crystal & space group & measured & theory & result \\
\hline
CeIr2 & Fd-3m & - & r²SCAN0 & spin magnetic moment of Ce 1.02 μ_B \\
MoCeO₄Cl & No. 7 & - & MS2 & spin magnetic moment of Ce 0.93 μ_B; spin magnetic moment of Mo 0.01 μ_B \\
rock salt CeS & - & ordered moment = 0.57 μB (for Ce, at a low temperature) & optB88-vdW & spin magnetic moment of Ce 0.69 μ_B \\
CeTl₂P₂S₇ & No. 14 & - & rev-vdW-DF2 & spin magnetic moment of Ce 0.95 μ_B \\
filled skutterudite Os₄CeP₁₂ & - & - & BLYP & spin magnetic moment of Ce 0.00 μ_B \\
CdCeCsSe₃ & No. 63 & - & r²SCAN+D3 & spin magnetic moment of Ce 1.02 μ_B \\
CeCoIn5 & P4/mmm & - & LAK & spin magnetic moment of Ce 1.08 μ_B; spin magnetic moment of Co 1.75 μ_B \\
Al₃Ni₂Ce & No. 191 & - & PBE0 & spin magnetic moment of Ce 0.98 μ_B \\
CePO4 & P21/c & - & r²SCAN0 & spin magnetic moment of Ce 0.96 μ_B \\
In₅RhCe & No. 123 & ordered moment = 0.75 μB (for Ce) & PBE+D3 & spin magnetic moment of Ce 0.70 μ_B \\
RhCeAs & No. 62 & - & r²SCANh & spin magnetic moment of Ce 0.95 μ_B \\
CeTe₃ & No. 63 & - & r²SCAN+rVV10 & spin magnetic moment of Ce 0.94 μ_B \\
Sn₃Ce & No. 221 & - & rev-vdW-DF2 & spin magnetic moment of Ce 0.72 μ_B \\
Ce₆Si₄S₁₇ & No. 2 & - & r²SCAN+rVV10 & spin magnetic moment of Ce 1.00 μ_B \\
Bi₄Pd₃Ce₃ & No. 220 & - & r²SCAN+D3 & spin magnetic moment of Ce 0.89 μ_B \\
Pt₂Ce & No. 227 & - & BLYP & spin magnetic moment of Ce 0.94 μ_B \\
Ce2O3 & P-3m1 & - & rVV10 & spin magnetic moment of Ce 0.82 μ_B \\
PtCe & No. 63 & - & PBE0 & spin magnetic moment of Ce 1.04 μ_B \\
CeB4 & P4/mbm & - & DFT (r2SCAN) & spin magnetic moment of Ce 0.00 μ_B \\
CeNaP₂Se₆ & No. 14 & - & optB86b-vdW & spin magnetic moment of Ce 0.99 μ_B \\
skutterudite Ru₄CeP₁₂ & - & - & HSEsol & spin magnetic moment of Ce 0.90 μ_B \\
Ru₂CeSi₂ & No. 139 & - & HSE06+D3 & spin magnetic moment of Ce 0.95 μ_B \\
tetragonal CeC₂ & - & ordered moment = 1.74 μB (for Ce, 5 K, neutron powder diffraction) & BEEF-vdW & spin magnetic moment of Ce 0.74 μ_B \\
Ce₈Sb₂S₁₅ & No. 110 & - & DFT (PBEsol) & spin magnetic moment of Ce 0.90 μ_B \\